Calculated properties

With SevenNet-l3i5 (machine-learned potential), we obtain for the Fe-Pt compound Fe<sub>3</sub>Pt<sub>8</sub> in C2/m (remark: without LO-TO splitting) an ω<sub>max</sub>(Γ) of 188 cm-1.
With r2SCAN+rVV10, we obtain for the chromium gallium selenide Cr<sub>2</sub>Ga<sub>2</sub>Se<sub>5</sub> in P-3m1 (remark: without LO-TO splitting) an ω<sub>max</sub>(Γ) of 284 cm-1.
Calculations on the indium copper cobalt antimonide In<sub>3</sub>Cu<sub>2</sub>Co<sub>2</sub>Sb<sub>3</sub> in P3m1 with PET-OMat-S (machine-learned potential) (remark: without LO-TO splitting) yield an ω<sub>max</sub>(Γ) of 207 cm-1.
With PET-MAD-S 1.6 (machine-learned potential), we obtain for AgF<sub>2</sub>H in R-3m (remark: without LO-TO splitting) an ω<sub>max</sub>(Γ) of 1439 cm-1.
With PET-MAD-S 1.6 (machine-learned potential), we obtain for the lead molybdenum tungsten oxide Pb<sub>2</sub>MoWO<sub>8</sub> in I-4 (remark: without LO-TO splitting) an ω<sub>max</sub>(Γ) of 907 cm-1.
Calculations on In<sub>3</sub>AlAs<sub>2</sub>Sb<sub>2</sub> in P3m1 with PET-OMAD-S (machine-learned potential) (remark: without LO-TO splitting) yield an ω<sub>max</sub>(Γ) of 332 cm-1.
Calculations on the magnesium copper selenide MgCuSe<sub>2</sub> in P-6m2 with DFT (PBEsol) (remark: without LO-TO splitting) yield an ω<sub>max</sub>(Γ) of 321 cm-1.
Calculations on W2B3 in Imm2 with SevenNet-0 (machine-learned potential) (remark: without LO-TO splitting) yield an ω<sub>max</sub>(Γ) of 827 cm-1.
Calculations on Sc<sub>2</sub>OS<sub>2</sub> in P4/nmm with rVV10 (remark: without LO-TO splitting) yield an ω<sub>max</sub>(Γ) of 572 cm-1.
Calculations on PbGe<sub>3</sub>C in Imm2 with MACE-MPA-0 (machine-learned potential) (remark: without LO-TO splitting) yield an ω<sub>max</sub>(Γ) of 463 cm-1.
Calculations on HfOS in P213 (-3% uniaxial strain along [001]) with DFT (PBEsol) (remark: without LO-TO splitting) yield an ω<sub>max</sub>(Γ) of 612 cm-1.
Calculations on Re<sub>4</sub>S<sub>2</sub>Te<sub>3</sub>Se<sub>3</sub> in Pm with rVV10 (remark: without LO-TO splitting) yield an ω<sub>max</sub>(Γ) of 376 cm-1.
Calculations on GeSn<sub>2</sub>S<sub>4</sub>Se<sub>2</sub> in C2/m with PET-MAD-S 1.6+D3(BJ) (machine-learned potential) (remark: without LO-TO splitting) yield an ω<sub>max</sub>(Γ) of 345 cm-1.
With DFT (PBEsol), we obtain for the molybdenum phosphide MoP in P6<sub>3</sub>/mmc (-2% isotropic strain within the (0001) plane) (remark: without LO-TO splitting) an ω<sub>max</sub>(Γ) of 472 cm-1. As measured, unstrained MoP (P-6m2) has a highest zone-centre phonon of 409 cm⁻¹ (single crystal, Raman at room temperature).
Calculations on VCrB4 in Pmma with MACE-MPA-0 (machine-learned potential) (remark: without LO-TO splitting) yield an ω<sub>max</sub>(Γ) of 936 cm-1.
Calculations on FeMn2TiO6 in R3 with PET-OMat-S (machine-learned potential) (remark: without LO-TO splitting) yield an ω<sub>max</sub>(Γ) of 637 cm-1.
With MACE-MPA-0 (machine-learned potential), we obtain for La2CuN3 in Immm (remark: without LO-TO splitting) an ω<sub>max</sub>(Γ) of 476 cm-1.
With PET-OMat-S (machine-learned potential), we obtain for Nb4VRh5 in P4/mmm (remark: without LO-TO splitting) an ω<sub>max</sub>(Γ) of 254 cm-1.
With PET-MAD-S 1.6 (machine-learned potential), we obtain for Al4NP2As in Pmm2 (remark: without LO-TO splitting) an ω<sub>max</sub>(Γ) of 635 cm-1.
Calculations on Pb<sub>4</sub>Mg<sub>2</sub>Se<sub>5</sub>Te in P-3m1 with HSE06 hybrid DFT (remark: without LO-TO splitting) yield an ω<sub>max</sub>(Γ) of 265 cm-1.
With HSE06 hybrid DFT, we obtain for Cs2LiNF6 in Fm-3m (at 6 GPa) (remark: without LO-TO splitting) an ω<sub>max</sub>(Γ) of 472 cm-1.
Calculations on the cesium strontium fluoride Cs<sub>2</sub>SrF<sub>4</sub> in I4/mmm with SevenNet-l3i5 (machine-learned potential) (remark: without LO-TO splitting) yield an ω<sub>max</sub>(Γ) of 330 cm-1.
Calculations on ScTaN<sub>2</sub>O in P4mm with BEEF-vdW (remark: without LO-TO splitting) yield an ω<sub>max</sub>(Γ) of 741 cm-1.
With rVV10, we obtain for CO<sub>2</sub> in Pnma (pressure: 1 GPa) (remark: without LO-TO splitting) an ω<sub>max</sub>(Γ) of 2326 cm-1. In experiments on CO2 (alpha-CO2 (cubic), Pa-3), the highest zone-centre phonon is 2344 cm⁻¹ (film, 65 K, infrared transmission spectroscopy).